First-principles data

compound; symmetry; case; functional; remark; result; observed
In2Ga2N3Sb; R3m; at 4 GPa; HSE12; -; computed VBM–CBM gap 0.00 eV; -
AgHTe; P21/m; on the lattice of NaHTe; r²SCAN; without LO-TO splitting; highest phonon wavenumber at q = 0 (without LO–TO splitting) 1907 1/cm; -
ordered BeZnTe₀.₅S₁.₅; Pm; -; SevenNet-l3i5+D3(BJ) (machine-learned potential); -; "transverse sound velocity vt of the polycrystalline aggregate 2.845 km/s; θD from the mean sound velocity 356.9 K"; -
GaAl₂As₂Sb; I4̄m2; +2.25% strain applied along the [100] axis; r²SCAN; -; computed smallest direct gap 1.248 eV; -
Cu₂ZnPbO₄; C2/m; -; r²SCAN; -; DOS within ~0.2 eV of EF 0.288 states/eV per atom; -
YSc5N4; C2/m; -; r2SCAN+rVV10; -; volume 14.8 Å3/atom; -
ordered MoIn₀.₅Ga₀.₅O₄; Imm2; -; r²SCAN; -; "theoretical density 6.180 g/cm³; average nearest-neighbor distance 1.958 angstrom; unit-cell edge length a 6.560 angstrom; b-axis lattice constant 6.622 angstrom; lattice parameter c 6.240 angstrom; mean interatomic distance between gallium and its 6 nearest neighbouring atoms 1.992 angstrom"; -
BeHg₄S₃Te₂; R3m; -; PBEsol; -; ΔHf -0.14 eV atom⁻¹; -
cuprite cuprous oxide; -; +0.75% strain applied along the [111] axis; LDA+U; -; computed smallest direct gap 0.965 eV; unstrained Cu2O (cuprite, Pn-3m): band gap = 2.1 eV
GaNbO4; P2/c; -; ωB97X; -; computed VBM–CBM gap 9.80 eV; -
niobium tetratelluride (NbTe₄); P4/mcc; -; PBEsol; -; "stiffness matrix element C44 11.76 GPa; isotropic Poisson ratio (VRH) 0.272; longitudinal acoustic velocity (polycrystalline average) 3.106 km/s; transverse sound velocity vt of the polycrystalline aggregate 1.739 km/s; θD from the mean sound velocity 188.4 K"; -
CdAg2ZrS4; I-4; -; r2SCAN+rVV10; -; hole eff. mass (directional harmonic avg.) 1.075 mₑ; -
Co₂Ge₂Si; P3̄m1; -; PBEsol; -; "DOS within ~0.2 eV of EF 0.490 states/eV per atom; GH 54.53 GPa; Hill-averaged Young's modulus 147.6 GPa; stiffness matrix element C11 225.9 GPa; stiffness matrix element C12 137.4 GPa; stiffness matrix element C13 133.1 GPa"; -
Sc₆SbAs₃Se₂; C2; -; HSE06; -; volume 21.1 Å3/atom; -
ordered Mg₀.₄Zn₀.₆Te; R3m; -; HSE06; -; computed smallest direct gap 2.366 eV; -
Cd3Hg2S5; R3m; -1% uniaxial strain along [0001]; PBEsol; without LO-TO splitting; highest phonon wavenumber at q = 0 (without LO–TO splitting) 294 1/cm; -
SbO2; C2/m; -; rVV10; -; volume 14.8 Å3/atom; SbO2 (Pna21): volume = 12.81 Å³/atom (diffraction)
AuGeTe₄; C2/m; +2.4% biaxial strain parallel to (010); HSE06; doubtful; ΔE vs. the undeformed cell 4.614 meV per atom; -
BaCa₂MgO; P4/mmm; -; r²SCAN; -; computed VBM–CBM gap 0.00 eV; -
Ba2MnTeO6; Fm-3m; -; SevenNet-l3i5 (machine-learned potential); not the ground state; volume 14.5 Å3/atom; volume = 13.82 Å³/atom (2 K, diffraction)
zinc-blende cadmium selenide; F4̄3m; -; bond-order (force field); -; volume 27.6 Å3/atom; CdSe (P63mc): volume = 28.05 Å³/atom (diffraction)
Hf₃V₂In; Cmmm; -; r²SCAN; -; lowest zone-centre optic mode frequency (negative when imaginary) 42.58 1/cm; -
Sc3Rb2CuO6; C2/m; -; LDA; -; CBM effective mass 0.54 mₑ; -
BaCa₃CdTe₅; Cm; -; r²SCAN; -; "hole eff. mass (directional harmonic avg.) 0.441 mₑ; GH 14.19 GPa; Hill-averaged Young's modulus 37.31 GPa; isotropic Poisson ratio (VRH) 0.315; longitudinal acoustic velocity (polycrystalline average) 3.270 km/s"; -